r2SCAN+rVV10 run on bismuth oxytelluride(0 0 1) surface in No. 139 finished: surface energy per unit area = 0.65 J/m^2
VASP (PBEsol with hybrid band edges) run on solid solution of 30 mol% CuI in CuBr, Li-doped at a level of 10^16 cm⁻³, after growth at 100 °C with anion share 0.7 finished: decimal logarithm of the hole number density per cubic centimetre = 16.96, acceptor ionisation energy = 0.212 eV, log₁₀(compensating charge density/cm⁻³) = 16.67, dopant supersaturation = -0.412 eV
r2SCAN+rVV10 run on ThHf3Sb in Cmcm finished: ΔHf = -0.40 eV/atom
PBE run on L12 ZrIr3 in No. 221 finished: volumetric mass density = 17.63 g/cm^3, energy above the convex hull of competing phases = -216 meV/atom, E_coh = 7.79 eV/atom, density of states at the Fermi level = 0.73 per eV per atom
r2SCAN run on ThRuGa2 in No. 63 finished: volumetric mass density = 10.11 g/cm^3, E_coh = 5.08 eV/atom, density of states at the Fermi level = 0.47 per eV per atom
the Bethe-Salpeter equation (on r2SCAN's bands) run on K2NiF4-type cesium tetrachlorocadmate, gap: HSE06 finished: BSE binding energy of the lowest singlet exciton = 0.928 eV, energy offset ΔE of the lowest optically bright exciton from the lowest singlet state = 0.000 meV, total oscillator strength density of the lowest-lying bright exciton = 1.59 per nm³, lowest bright exciton oscillator strength for optimally polarised light = 2.4 per nm³, exciton singlet–triplet splitting = 135.9 meV
HSE06 run on Zn4P6N12S in No. 217 finished: computed minimum direct energy gap = 5.98 eV
r2SCAN run on AuCu3-type LaPd3 finished: net spin moment = 0.00 μ_B/atom
a hybrid's calculation of manganese's light (HSE06 ΔSCF on r2SCAN+U's structure, scaled to measurement) run on MgInAlO4 in No. 74 finished: E(²E) of Mn⁴⁺ = 1.91 eV
r2SCAN run on Ni3Sb2Se2 in P-3m1 finished: volumetric mass density = 7.61 g/cm^3, E_coh = 3.69 eV/atom, density of states at the Fermi level = 0.365 per eV per atom
Our DFT code (PBEsol) run on HfO2: polar orthorhombic HfO2 with 1 H added, in charge state +1, structure c3eca4 finished: ΔE vs. initial structure = -0.85 eV
the study of a defect (r2SCAN, against HSE06's band edges) run on KTl3UO5 in No. 11, substitutional nitrogen impurity at the oxygen site finished: defect formation energy (DFE) with EF at the center of the band gap, under defect-favoring growth conditions = 3.07 eV
r2SCAN run on delafossite AuAlO2 in No. 166 finished: ΔHf = -2.08 eV/atom
r2SCAN run on rubidium tantalate in No. 99 finished: cell volume per atom = 16.2 Å³/atom [experiment: RbTaO3 (C2/m): volume = 16.53 Å³/atom (diffraction)]
r2SCAN+rVV10 run on US2O9 in No. 2 finished: net spin moment = 0.00 μ_B/atom
PBEsol run on Pr2ThCo4I in No. 187 finished: ΔHf = -0.43 eV/atom
r2SCAN+rVV10 run on BaNi2Ge2(0 0 1) surface in No. 139, treated as non-magnetic finished: surface energy per unit area = 0.99 J/m^2
Our DFT code (PBEsol) run on MoSe2: monolayer MoSe2 with 1 Mo, 1 Ti and 1 H added, structure 32ed57 finished: ΔE vs. initial structure = -2.18 eV
r2SCAN run on ReAl12 in Im-3, (110) surface, another cut finished: surface energy per unit area = 1.36 J/m^2
r2SCAN+rVV10 run on Ca4CdO5 in No. 87 finished: volumetric mass density = 4.35 g/cm^3, energy above the convex hull of competing phases = 0 meV/atom, E_coh = 5.34 eV/atom
r2SCAN run on AcBeGe in No. 109 finished: net spin moment = 0.22 μ_B/atom
PBE run on CsBa2Au3 in No. 63 finished: ΔHf = -0.60 eV/atom
r2SCAN run on sodium thioantimonate in No. 36 finished: volumetric mass density = 2.84 g/cm^3, energy above the convex hull of competing phases = -14 meV/atom, E_coh = 3.14 eV/atom
r2SCAN+rVV10 run on SrAuBi(0001) surface in No. 186 finished: surface energy per unit area = 0.84 J/m^2
r2SCAN run on YMn2Si2 in No. 139 finished: computed Eg = 0.00 eV
r2SCAN+U run on LiNi3O6 in No. 12 finished: computed Eg = 0.91 eV
Our DFT code (r2SCAN) run on solid solution of 46 mol% GaAs in GaSb, Be-doped at a level of 10^19.62 cm⁻³, after growth at 400 °C with anion share 0.7 finished: base-10 logarithm of the equilibrium solubility in cm⁻³ = 20.16, dopant supersaturation = -0.199 eV
PBE run on LaPd2In in Fm-3m finished: volumetric mass density = 8.90 g/cm^3, energy above the convex hull of competing phases = 82 meV/atom, E_coh = 4.20 eV/atom, density of states at the Fermi level = 0.59 per eV per atom
r2SCAN+rVV10 run on YNiBi in No. 129 finished: cell volume per atom = 22.0 Å³/atom
r2SCAN+rVV10 run on NaCaAs in P4/nmm finished: volumetric mass density = 2.58 g/cm^3, E_coh = 3.05 eV/atom
r2SCAN run on zinc(II) oxide in No. 186 finished: volumetric mass density = 5.70 g/cm^3, energy above the convex hull of competing phases = -964 meV/atom, E_coh = 3.76 eV/atom [experiment: ZnO (hexagonal (6mm), P63mc): density = 5.68 g/cm³ (single crystal); ZnO (wurtzite, P63mc): cohesive energy = 3.76 eV per atom]
HSE06 run on CsCaAs in P63/mmc finished: computed Eg = 0.95 eV